DFT results

At the r²SCAN level, the point defect Va_Te× (next to 3 Ge and 3 Sb) in a sheet of GST124 (GeSb2Te4) (supercell size: 28 atoms, reference: pure elements) shows a ΔEf of 1.59 eV.
At the LDA level, Nb2Cr2CN (110) (P4mm, #99) (8.6 Å thick film) (remark: doubtful: it includes the strain energy of another functional's geometry) shows a surface formation energy of 2.32 J/m^2.
At the r2SCAN+rVV10 level, Fe2SSe (P21/m) (remark: doubtful) shows an electronic DOS in a window of about ±0.2 eV centered on the Fermi energy of 0.600 states/eV per atom.
Experimentally, Cu (Fm-3m) has a mean surface energy of 1.7 J/m² (approximate, solid-vapour). According to GGA-PBEsol, hcp copper (0001) (4.2 Å thick film) has a surface formation energy of 1.60 J/m^2.
According to MS2, a sheet of Sn3GeSSe7 (Pm) (2 layers) has a calculated direct band gap of 0.692 eV.
According to LDA, the (101) surface of dizirconium silicide (Zr2Si) (I4/mcm, #140) (10.3 Å thick film) has a work function of 3.59 eV.
According to PBE+D3(BJ), ordered Sb2Se1.5Te1.5 (C2/m, #12) (remark: doubtful: the gap is so narrow that the bands may be inverted) has a directionally averaged hole effective mass (harmonic mean) of 0.204 m0.
According to PBE+D3(BJ), the point defect Va_Se× (site 2 of 5) in ordered GaSe0.625S0.375 (Cm, #8) (32-atom supercell) has a mean outward relaxation of the nearest neighbours around the defect of -0.235 Å and a greatest distance moved by any host atom of 0.247 Å.
At the GGA-PBE level, the point defect Va_Ag× (site 1 of 2) in Ag3In (Cmmm, #65) (+0.5% biaxial (110) strain, 32-atom supercell, In-rich conditions) (remark: doubtful: it includes the strain energy of another functional's geometry) shows a ΔEf of 0.33 eV.
At the BLYP level, YInGa4Al2N8 (Cm, #8) shows a calculated bandgap of 1.54 eV.
At the SevenNet-0 (machine-learned potential) level, a neutral Ga vacancy (site 2 of 4) in InGa4AlN6 (P3m1) (36-atom cell, from the pure elements) shows a ΔEf of 7.08 eV.
At the LAK level, Ga5PAs2Sb2 (11-20) (R3m, #160) (6.2 Å thick film) (remark: doubtful: it includes the strain energy of another functional's geometry) shows a surface formation energy of 0.59 J/m^2.
Experiment gives the (110) surface of GaAs (F-43m) a surface energy of 0.73 J/m² (single crystal, (110) face, indentation bend fracture). According to GGA-PBE, the (110) surface of gallium arsenide (GaAs) (14.2 Å thick film) has a surface formation energy of 0.57 J/m^2.
In experiments on Sb2Se3 (orthorhombic, Pbnm setting, Pnma), the ionisation energy is 5.13 eV ((100) face, XPS valence band edge and secondary electron cut-off). According to r2SCAN+D4, a sheet of rhombohedral Sb2Se3 (R-3m) (1 layer) has an ionization potential of 5.57 eV.
At the HSE level, Ba2ScTaS6 (11-20) (R-3, #148) (10.6 Å thick film) shows a CBM depth below vacuum of 4.71 eV.
At the PBEsol+D3 level, Li3PSeS3 (Cm, #8) shows a calculated largest energy gap near the Fermi level of 2.527 eV and a calculated energy gap between occupied and unoccupied states of 2.527 eV.